DFT results

Compound; Symmetry; System; Theory; Remark; Result; expt.
MgZr3; R-3m, No. 166; -; PET-MAD-S 1.6 (machine-learned potential); -; "shear modulus (Hill average) 14.07 GPa; Young's modulus (Hill average) 39.35 GPa; elastic constant C11 105.6 GPa; elastic constant C12 44.41 GPa; elastic constant C13 39.73 GPa; elastic constant C33 120.2 GPa"; -
PtAg2 (10-11) surface; P-3m1, No. 164; 11.4 Å thick film; HSE06; -; work function 4.46 eV; -
AlGa2N3; Cmc21, No. 36; -; PBEsol; -; theoretical band gap 2.66 eV; AlGa2N3 (alloy, P63mc): band gap = 4.09 eV (film, photoluminescence peak)
RuRhAl2 (110) surface; Fm-3m, No. 225; 6.3 Å thick film; HSE06; doubtful: it includes the strain energy of another functional's geometry; surface energy 2.51 J/m²; -
NbW3Mo2C3; P3m1; neutral C interstitial, 36-atom cell, from the pure elements; HSE06; doubtful: it includes the strain energy of another functional's geometry; formation energy 0.90 eV; -
Mg4AgGa5; P4/mmm; (101) surface, 8.9 Å film; PBEsol; -; work function 3.94 eV; -
ordered ZnSiAs1.5Sb0.5; C2, No. 5; -; MS0; -; "theoretical widest gap near the Fermi level 1.119 eV; theoretical gap between filled and empty levels 1.119 eV"; -
NaAuS2O8; P21/c, No. 14; V_{Na}^0 defect, 48 atoms/cell; PBEsol; -; "net spin moment of the cell 1 μB; largest spin moment on one atom 0.047 μB"; -
Cd2ZnSe3 (110) surface; Cmc21, No. 36; 4.1 Å thick film; PBEsol+D3; -; electron affinity 3.46 eV; -
MgPt2In (100) surface; I4/mmm, No. 139; 8.3 Å thick film; r²SCAN; doubtful; density of states within about 0.2 eV of the Fermi level 0.393 states/eV per atom; -
IrCo3Ni; R3m, No. 160; -; PBEsol; -; volume 11.4 Å³ per atom; -
SrBiAs; C2/c, No. 15; Ba_{Sr} defect, site fraction 1/10; PBEsol; -; substitution energy -0.13 eV; -
CoAgAl2 (100) surface; I-4m2, No. 119; 9.1 Å thick film; r²SCAN; -; surface energy 1.70 J/m²; -
Zr3S5Te; R3; -; r2SCAN+D3(BJ); -; mean electron effective mass 0.65 electron masses; -
Na3LaCl6 (11-20) surface; R-3, No. 148; 10.5 Å thick film; SevenNet-0+D3(BJ) (machine-learned potential); -; surface energy 0.37 J/m²; -
lithium gallate (LiGaO2); R3m, No. 160; -; MACE-MPA-0 (machine-learned potential); -; volume 11.3 Å³ per atom; LiGaO2 (Pna21): volume = 10.75 Å³/atom (diffraction)
cadmium iodide (CdI2); R-3m, No. 166; free-standing 2D crystal, 4 layers thick; HSE06+D3; -; theoretical smallest direct gap 3.529 eV; CdI2 (P63mc): smallest direct gap = 3.8 eV (at an unstated temperature, by optical reflectivity, on a single crystal)
RuIr3Co (001) surface; C2/m, No. 12; 10.1 Å thick film; vdW-DF2; -; "density of states within about 0.2 eV of the Fermi level 1.238 states/eV per atom; spin polarisation near the Fermi level -0.72 %; largest spin moment on one atom 1.346 μB"; -
Hg2Zn3Se5; Cm; neutral Se interstitial, 30-atom cell, from the pure elements; r²SCAN; -; formation energy 1.77 eV; -
SrZn2In (11-20) surface; R3m, No. 160; 4.4 Å thick film; PBEsol; -; surface energy 0.78 J/m²; -
Mg2Y6C (110) surface; C2/m, No. 12; 11.4 Å thick film; PET-MAD-S 1.6 (machine-learned potential); doubtful; surface energy 0.95 J/m²; -
MgHg2Te3; Imm2, No. 44; -; r²SCAN; -; volume 34.9 Å³ per atom; -
CuIn2PSe2 (100) surface; I-4m2, No. 119; 4.1 Å thick film; r²SCAN; -; ionization potential 4.85 eV; -
VCr2Mn (110) surface; F-43m, No. 216; 8.0 Å thick film; PBEsol; doubtful; surface energy 3.45 J/m²; -